Calculated properties

Crystal & Symmetry & Case & Theory & Remark & Result & lab value \\
\hline
K2UF6 & P-62m & - & r2SCAN & doubtful & lowest optical phonon at the zone centre (negative if imaginary) 75.27 cm⁻¹ & - \\
Y$_{5}$Sc$_{3}$As$_{2}$P$_{6}$ & No. 166 & - & r2SCAN & - & formation energy -1.78 eV per atom & - \\
CdAsP & No. 5 & at 2 GPa & HSE06 & - & calculated band gap 0.00 eV & - \\
La2Co2SiGeP2 & P21/m & spins alternating (010) planes & HSE06 & - & calculated band gap 0.00 eV & - \\
Ti3HfCN3 & P4/mmm & +3% uniaxial strain along [110] & OFR2 & - & density of states within about 0.2 eV of the Fermi level 0.399 states/eV per atom & - \\
AgGaSe$_{2}$ & No. 72 & - & LDA & doubtful: it includes the strain energy of another functional's geometry & formation energy -0.29 eV per atom & AgGaSe2 (I-42d): formation enthalpy -239.4 kJ/mol, or -0.6203 eV/atom (298 K, EMF) \\
Nb$_{2}$Ga$_{3}$ & No. 63 & - & r2SCAN & - & density of states within about 0.2 eV of the Fermi level 0.436 states/eV per atom & - \\
CsSnBiBr$_{6}$ & No. 149 & - & HSE06 & - & calculated band gap 3.30 eV & - \\
C4H8N3O4As & P1 & at 1 GPa & HSE06+D3(BJ) & - & calculated band gap 4.54 eV & - \\
Co$_{2}$Fe$_{5}$Pd & No. 44 & - & HSE06 & doubtful: it includes the strain energy of another functional's geometry & formation energy 0.07 eV per atom & - \\
pyrite PtP$_{2}$ & - & - & PBEsol & - & Poisson's ratio (Hill average) 0.238; longitudinal speed of sound in a polycrystal 6.269 km/s; transverse speed of sound in a polycrystal 3.677 km/s; elastic Debye temperature 488.0 K & - \\
Pb$_{4}$MgSeTe$_{4}$ & No. 139 & - & SCAN+rVV10 & - & volume 31.9 Å³ per atom & - \\
Pt$_{5}$Cu$_{7}$ & No. 8 & - & TM & - & density of states within about 0.4 eV of the Fermi level 0.632 states/eV per atom & - \\
BaCaCdP$_{2}$ & No. 36 & - & B1WC & - & calculated band gap 1.67 eV & - \\
KYHfTiO6 & F-43m & - & HSE06 & - & lattice constant a 7.933 Å; density 5.992 g/cm³; mean distance to the nearest neighbour 2.114 Å; shortest distance from O to its first shell of neighbours 1.927 Å; longest distance from O to its first shell of neighbours 2.039 Å & - \\
LiAg$_{2}$SbSe$_{4}$ & No. 82 & - & r²SCAN0 & - & volume 26.5 Å³ per atom & - \\
Cr$_{2}$TaNbC$_{4}$ & No. 74 & Imma order with 46% unlike pairs & PBEsol & - & magnetic moment 0.33 μB per atom & - \\
Sr$_{3}$Sn$_{2}$O$_{7}$ & No. 63 & - & HSE06 & - & calculated band gap 4.04 eV & - \\
URh2Si2 & I4/mmm & +3.6% biaxial strain in the (110) plane, other dimensions held & r2SCAN & - & density of states within about 0.4 eV of the Fermi level 0.554 states/eV per atom; largest spin moment on one atom 2.447 μB & unstrained URh2Si2 (ThCr2Si2 type, I4/mmm): ordered moment 2 μB (for U) \\
Ge2S3Te & - & sheet, -1.6% biaxial strain in its plane & LDA & doubtful & work function 5.28 eV & - \\
Pb$_{3}$CdSe$_{4}$ & No. 123 & -1% biaxial strain in the (100) plane & PBEsol & - & volume 26.7 Å³ per atom & - \\
PbFCl-type NdSF & - & - & revM06 & - & calculated band gap 3.55 eV & optical gap 2.6 eV (tetragonal, PbFCl type, diffuse reflectance) \\
ReSnS2Se2 & P-3m1 & - & mBEEF & doubtful: it includes the strain energy of another functional's geometry & formation energy -0.05 eV per atom & - \\
TaW$_{4}$MoAs$_{6}$ & No. 156 & - & HSE06 & - & density of states within about 0.4 eV of the Fermi level 0.802 states/eV per atom & - \\
Ta$_{2}$Ni$_{5}$Pd$_{5}$ & No. 47 & - & PBEsol & - & volume 13.2 Å³ per atom & - \\
Ti$_{3}$Cu$_{4}$ & No. 139 & -1.6% uniaxial strain along [001] & PBEsol+DMFT & - & largest lasting moment of a d shell in the paramagnet 0.367 μB; largest instantaneous moment of a d shell 1.696 μB; mass enhancement of the quasiparticles 1.337 & - \\
ilmenite NiTiO$_{3}$ & - & at 12 GPa & PBEsol & - & volume 9.3 Å³ per atom & NiTiO3 (R-3) at ambient pressure: volume 10.11 Å³/atom (diffraction) \\
AlBiS$_{2}$ & No. 13 & - & PBEsol & - & lattice constant a 8.408 Å; lattice constant b 3.504 Å; lattice constant c 6.035 Å; density 5.780 g/cm³; mean distance to the nearest neighbour 2.493 Å; β of the conventional cell 104.1 ° & - \\
ZrV$_{2}$C$_{2}$ & No. 71 & - & r2SCAN & - & lattice constant a 3.113 Å; lattice constant b 3.996 Å; lattice constant c 9.900 Å; density 5.854 g/cm³; mean distance to the nearest neighbour 2.072 Å & - \\
CsKMoOF$_{5}$ & No. 44 & - & BEEF-vdW & - & magnetic moment 0.11 μB per atom & - \\
Ca$_{6}$HfS$_{8}$ & No. 225 & - & SOGGA11-X & - & calculated smallest direct gap 5.127 eV & - \\
Cd3ZnS3Te & P3m1 & +2% uniaxial strain along [11-20], other dimensions held & SevenNet-0+D3(BJ) (machine-learned potential) & - & energy relative to the unstrained cell 1.845 meV/atom; uniaxial stress, positive in tension 1.187 GPa & - \\